Formula; Symmetry; Functional; Remark; Enthalpy of formation [eV atom⁻¹]; experiment
TiNbSiC; P-6m2, hexagonal; HSE; -; -0.8; -
Zr₂Ti₂Pd₃PtSi₄; Fmm2, orthorhombic; GGA-PBEsol; -; -0.8; -
La₃CoAl₃Si₂; P-62m, hexagonal; LDA; -; -0.6; -
MgZn₅Se₄Te₂; P31m, trigonal; SevenNet-l3i5 (machine-learned potential); -; -0.7; -
Sc₂Co₃Al; R-3m, rhombohedral; r²SCAN; -; -0.3; -
Ba₄Po₃Te; Pm-3m, cubic; GGA-PBEsol; -; -1.6; -
Cu₂ZnSnS₄; I-42m, tetragonal; r²SCAN; -; -0.6; Cu2ZnSnS4 (I-4): formation enthalpy = -467.6 kJ/mol
Ti₃NbCN₃; Pmm2, orthorhombic; LAK; doubtful: it includes the strain energy of another functional's geometry; -1.5; -
BeMg₃SeTe₃; Cm, monoclinic; r²SCAN+D3(BJ); doubtful: it includes the strain energy of another functional's geometry; -0.9; -
RhPt₃; Pmmm, orthorhombic; r²SCAN+D3(BJ)-ATM; -; 0.0; -
Ta₄Mo₃; P6/mmm, hexagonal; MS1; -; 0.0; -
CuAu-type NbIr; -; LDA; -; -0.5; -